Computed values

HSE run on MgCa3N in Pm-3m, cubic finished: theoretical band gap = 0.00 eV
LAK run on ordered Zr0.5Ti0.5Si in Pmn21, orthorhombic finished: theoretical band gap = 0.00 eV
r2SCANh run on SnTiO4 in Pca21, orthorhombic, 2/2 SL finished: theoretical band gap = 4.10 eV
HSE run on ordered SnSe0.5S0.5 in Pm, monoclinic, 3/3 SL finished: theoretical band gap = 0.70 eV
HISS run on cobalt distannide in I4/mcm, tetragonal finished: theoretical band gap = 0.00 eV
HSE run on PbSnTe2 in P4/mmm, tetragonal, 1/1 SL finished: theoretical band gap = 0.32 eV
AM05 run on Ga4P2SbAs in Pm, monoclinic, 2/2 SL finished: theoretical band gap = 0.29 eV
HSE run on AgCuCdSnSe2S2 in P-4, 2 + 2 superlattice finished: theoretical band gap = 0.85 eV
HSE run on GaCuSrN in P4/nmm, tetragonal finished: theoretical band gap = 0.00 eV
GGA-PBEsol run on Pt2NiCo in Pmmm, orthorhombic, 1/1 SL finished: theoretical band gap = 0.00 eV
HSEsol run on MgP2 in I4122 finished: theoretical band gap = 1.95 eV
HSE run on rutile germanium dioxide finished: theoretical band gap = 3.69 eV; vs lab value: band gap 4.6 eV (rutile, single crystal, spectroscopic ellipsometry)
GGA-PBEsol run on ZnPtO2 in R-3m, rhombohedral finished: theoretical band gap = 0.00 eV
r²SCAN run on AgCO3 in R-3c, rhombohedral finished: theoretical band gap = 0.00 eV
HSE run on alpha′-InAg3 finished: theoretical band gap = 0.00 eV
HSE run on RuFeP2 in Imm2, orthorhombic (remark: doubtful: it relaxed to a cell whose proportions differ from the given one's by over 8%) finished: theoretical band gap = 0.00 eV
HSE run on Ag2Au8NbTa in P4/mmm, tetragonal, 1/1 SL finished: theoretical band gap = 0.00 eV
HSE run on Cu2InGaO4 in R-3m, 1 + 1 superlattice finished: theoretical band gap = 1.88 eV
LDA (VWN) run on Ir4NiCoSi4 in P-3m1, trigonal, 1/1 SL finished: theoretical band gap = 0.00 eV
GGA-PBEsol run on YCaSeS in P4/mmm, tetragonal, 1/1 SL finished: theoretical band gap = 0.00 eV
HISS run on In4Sr3BaP4 in I4mm, tetragonal finished: theoretical band gap = 0.00 eV
HSE run on Ag2Mg2AsP in P4mm, tetragonal, 3/3 SL finished: theoretical band gap = 0.00 eV
BEEF-vdW run on Rh2MnYLa in Pmmn, orthorhombic, 2/2 SL finished: theoretical band gap = 0.00 eV
r2SCAN+D3(BJ) run on Bi4TeSeS in R-3m, 2 + 2 superlattice finished: theoretical band gap = 0.00 eV